First-principles data

Compound, Symmetry, System, Functional, Remark, Result, lab value
LaScAl2O6, Imm2, -, PET-OMat-S+D3(BJ) (machine-learned potential), -, cell volume per atom 10.3 Å3/atom, -
zincblende zinc selenide, -, +1% biaxial strain in the (001) plane, PBE, doubtful, half-trace of the in-plane stress tensor (compression negative) 0.715 GPa, -
rhombohedral Ag4FeCo3O8, "R-3m, rhombohedral", -, PBE+U, -, highest spin magnetic moment among all atomic sites 4.270 μB, -
orthorhombic ordered Sn0.5Ge0.5Se0.5Te0.5, "Pmc2_1, orthorhombic", -, LDA, -, ΘD (elastic) 170.6 K, -
trigonal strontium disilicide, "P-3m1, trigonal", -, PBE, -, heat of formation -0.36 eV/atom, "SrSi2 (I41/amd): formation enthalpy -120.9 kJ/mol (298 K, Knudsen effusion mass spectrometry and weight loss)"
ordered GaTe0.5Se0.5, -, "two-dimensional crystal, +4.5% uniaxial strain along a shortest lattice vector", PBE, -, nearest-neighbor distance averaged over all atoms 2.539 angstrom; thickness d from the bottommost to the topmost atom 4.857 angstrom; shortest Te–neighbor distance in the first coordination shell 2.662 angstrom; d_max from Te to its first coordination shell 2.688 angstrom; in-plane lateral strain -1.023 %, -
monoclinic Hg2ZnTe3, "C2, monoclinic", -, SevenNet-0+D3(BJ) (machine-learned potential), doubtful: it relaxed to a cell whose proportions differ from the given one's by over 8%, cell volume per atom 29.0 Å3/atom, -
ReWS2Se2, P-6m2, +1% uniaxial strain along [1-100], LDA, doubtful: it includes the strain energy of another functional's geometry, E(ε) − E(0) 7.874 meV per atom, -
Pb2Si6CGe7, P3m1, at 0.5 GPa, PBEsol, -, cell volume per atom 21.7 Å3/atom, -
rhombohedral Nb3Ta3PtAl, "R3, rhombohedral", +0.75% biaxial strain in the (0001) plane, PET-OMAD-S (machine-learned potential), -, E(ε) − E(0) 1.419 meV per atom; half-trace of the in-plane stress tensor (compression negative) 1.762 GPa, -
orthorhombic ScTaB2, "Pmn2_1, orthorhombic", -, r2SCAN, -, calculated energy band gap 0.00 eV, -
molybdenum diselenide, -, "two-dimensional crystal, on the lattice of MoS2", PBE0@PBE, -, ionisation energy 5.68 eV, -
cubic FeNi, "Pm-3m, cubic", on the lattice of FePd, revTPSS, -, density of states N(E) averaged over approximately EF ± 0.2 eV 1.624 states/eV per atom; spin polarization near the Fermi level -78.11 %; highest spin magnetic moment among all atomic sites 3.086 μB, "unstrained FeNi (alloy, Fm-3m): ordered moment 2.6 μB (for Fe, neutron diffuse scattering)"
trigonal ordered WS0.75Se1.25, "P3m1, trigonal", -, LDA, -, hole effective mass mh* harmonically averaged over directions 0.682 mₑ, -
tetragonal ordered PbZr0.5Ti0.5O3, "P4/mmm, tetragonal", at 2.5 GPa, PBEsol, doubtful, effective mass of electrons 0.27 mₑ, -
CaF2-type cobalt disilicide, -, +1.5% biaxial strain in the (001) plane, PBE, -, cell volume per atom 13.0 Å3/atom, unstrained CoSi2 (Fm-3m): volume 12.87 Å³/atom (diffraction)
hexagonal NbAl5, "P6_322, hexagonal", -, PET-OMat-S (machine-learned potential), -, bulk elastic modulus 105 GPa, -
orthorhombic Zn2Cd4SeTe5, "Pmm2, orthorhombic", +0.8% biaxial strain in the (010) plane, r2SCAN+D3(BJ), -, calculated energy band gap 1.05 eV, -
zincblende zinc sulfide, "F-43m, cubic", +3% biaxial strain in the (001) plane, PBE+D3, -, cell volume per atom 20.0 Å3/atom, unstrained ZnS (F-43m): volume 19.78 Å³/atom (diffraction)
WReTe4, -, two-dimensional crystal, PBEsol, -, work function Φ 4.39 eV, -
VNF, Cmmm, -, optB88-vdW, not the ground state, net magnetic moment μ 0.21 Bohr magnetons per atom, -
beta-Ge3N4, P63/m, +0.75% uniaxial strain along [1-100], PBEsol, doubtful, hole effective mass mh* harmonically averaged over directions 5.229 mₑ, -
monoclinic ordered WSe1.75S0.25, "Cm, monoclinic", -3% biaxial strain in the (001) plane, mBJ, -, effective mass of electrons 0.46 mₑ, -
Sc5FeSb3, P63/mcm, -, PBE, doubtful, "⟨dNN⟩ (Fe site, 6-fold coordination) 2.629 angstrom", -